DFT results

α-Ta2C (space group P-3m1); revPBE; cell volume per atom 14 Å³/atom [measured: volume = 13.77 Å³/atom (293 K, diffraction)]
La2Zr2O7 pyrochlore; PBEsol, at 300 K with vibrations, on the crystal relaxed again in that; cell volume per atom 14 Å³/atom [measured: volume = 14.35 Å³/atom (diffraction)]
Cs2CuCl4 (space group Pnma); rev-vdW-DF2; cell volume per atom 32 Å³/atom [measured: volume = 32.88 Å³/atom (diffraction)]
Mn2O3 (manganese oxide) (space group #61); DFT-HSE06; cell volume per atom 10 Å³/atom [measured: volume = 10.44 Å³/atom (diffraction)]
B1 KI; DFT-HSE06; cell volume per atom 46 Å³/atom [measured: volume = 43.78 Å³/atom (diffraction)]
RbAuCl4 (space group C2/c); PBE+D3; cell volume per atom 29 Å³/atom [measured: volume = 29.33 Å³/atom (diffraction)]
CsTbCdSe3 (cesium terbium cadmium selenide) (space group #63); r²SCANh; cell volume per atom 32 Å³/atom [measured: volume = 31.23 Å³/atom (153 K, diffraction)]
Ba2GaSe4 (space group P21/c); rev-vdW-DF2; cell volume per atom 30 Å³/atom
β-PbO2 (space group #136); DFT-HSE06; cell volume per atom 14 Å³/atom [measured: volume = 13.88 Å³/atom (diffraction)]
C15 TaCo2 (space group Fd-3m); PBE+D3; cell volume per atom 12 Å³/atom [measured: volume = 12.59 Å³/atom (diffraction)]
β-GeS2 (space group #14); DFT-r2SCAN; cell volume per atom 28 Å³/atom [measured: volume = 25.78 Å³/atom (diffraction)]
NaCl-type UN; BEEF-vdW; cell volume per atom 15 Å³/atom [measured: volume = 14.62 Å³/atom (diffraction)]
HoAu2 (space group I4/mmm); DFT-r2SCAN; cell volume per atom 20 Å³/atom [measured: volume = 20.15 Å³/atom (diffraction)]
CoB (space group Pnma); DFT-r2SCAN; cell volume per atom 8 Å³/atom [measured: volume = 7.86 Å³/atom (diffraction)]
Lu5Si3 (lutetium silicide) (space group #193); vdW-DF3-opt2; cell volume per atom 22 Å³/atom [measured: volume = 22.35 Å³/atom (diffraction)]
D022 TaAl3; rev-vdW-DF2; cell volume per atom 16 Å³/atom [measured: volume = 15.75 Å³/atom (293 K, diffraction)]